DFT results

orthorhombic WTiPt₂ (No. 65) / PBEsol / volume: 14.9 Å³/atom
MgGaSiN3 (Cc), +1% biaxial strain in the (001) plane / HSE06+BSE / refractive index at 589 nm with excitons: 2.242
Au2Al2C3 (R3m), at 4.5 GPa / PBEsol / calculated band gap: 0.00 eV
Cs2PoI6 (Fm-3m), +1.5% biaxial strain in the (110) plane / PBEsol / calculated band gap: 1.34 eV
tetragonal ordered Cu₃Sn₀.₅Ge₀.₅ (No. 123) / r2SCAN+rVV10 / volume: 13.0 Å³/atom
tetragonal MnFe₂Sn (No. 123) / LDA / net magnetic moment: 0.28 μB/atom; vs observed: MnFe2Sn (P63/mmc): saturation moment per atom = 1.468 μB (polycrystal, 10 K)
TaIr2Co (Amm2) / r2SCAN / bulk modulus: 321 GPa
rhombohedral Sc₅Hf₃As₈ (No. 166) / SevenNet-l3i5 (machine-learned potential) / bulk modulus: 92 GPa
monoclinic GeIBr₂ (No. 12), at 3 GPa / DD-r2SCANH / calculated smallest direct gap: 3.899 eV
Cs2Ca2PAs (P4mm) / r2SCAN (remark: doubtful) / hole mass (harmonic mean over directions): 1.204 m_e
tetragonal WFe₃Ni₄ (No. 139), at 4 GPa / PBEsol+DMFT / largest lasting moment of a d shell in the paramagnet: 2.010 μB / largest instantaneous moment of a d shell: 2.462 μB
rhombohedral Ga₆AlN₃Sb₄ (No. 160) / r2SCAN / formation energy: 0.10 eV/atom
rhombohedral BaCu₄As₂ (No. 166), (0001) biaxial strain, ε = -1.6% / PBEsol / density of states within about 0.2 eV of the Fermi level: 0.327 states/eV per atom / energy relative to the unstrained cell: 5.941 meV/atom / mean in-plane stress, positive in tension: -3.314 GPa
Al5GaAs5Se (P1) / LDA / density of states within about 0.4 eV of the Fermi level: 0.341 states/eV per atom
monoclinic Hf₂NbS₅Te (No. 8), -1% [100] uniaxial strain / r2SCAN+D3(BJ) / longest distance from S to its first shell of neighbours: 2.543 Å / mean transverse strain: 0.173 %
monoclinic VW₃S₄Te₄ (No. 6) / SOGGA / density of states within about 0.4 eV of the Fermi level: 0.324 states/eV per atom
rhombohedral Cd₆S₅Te (No. 146) / WC / mean electron effective mass: 0.11 m_e
orthorhombic ordered Cs₂AuAs₀.₅P₀.₅ (No. 38), -1.6% [100] uniaxial strain / HSE06 / calculated smallest direct gap: 1.473 eV / hole mass (harmonic mean over directions): 0.944 m_e
trigonal ScNbN₂ (No. 156) / N12-SX / calculated band gap: 0.00 eV
Co3Au3Ag2 (Pm), on the lattice of Co3Au3In2 / r2SCAN / calculated band gap: 0.00 eV
ScIn2S4 (R-3m), on the lattice of ScIn2Se4 / r2SCAN+D3(BJ) / mean distance to the nearest neighbour: 2.540 Å / mean distance from the S site to its first shell of neighbours: 2.590 Å
monoclinic BaCa₅O₆ (No. 12), (001) biaxial strain, ε = +1.5% / PBEsol (remark: doubtful) / hole mass (harmonic mean over directions): 1.246 m_e
monoclinic FePb₂SeTe₂ (No. 12) / PBEsol / largest spin moment on one atom: 2.923 μB
tetragonal Ru₂Co₁₁NiZn₂ (No. 139), (001) biaxial strain, ε = +2% / LDA / net magnetic moment: 0.64 μB/atom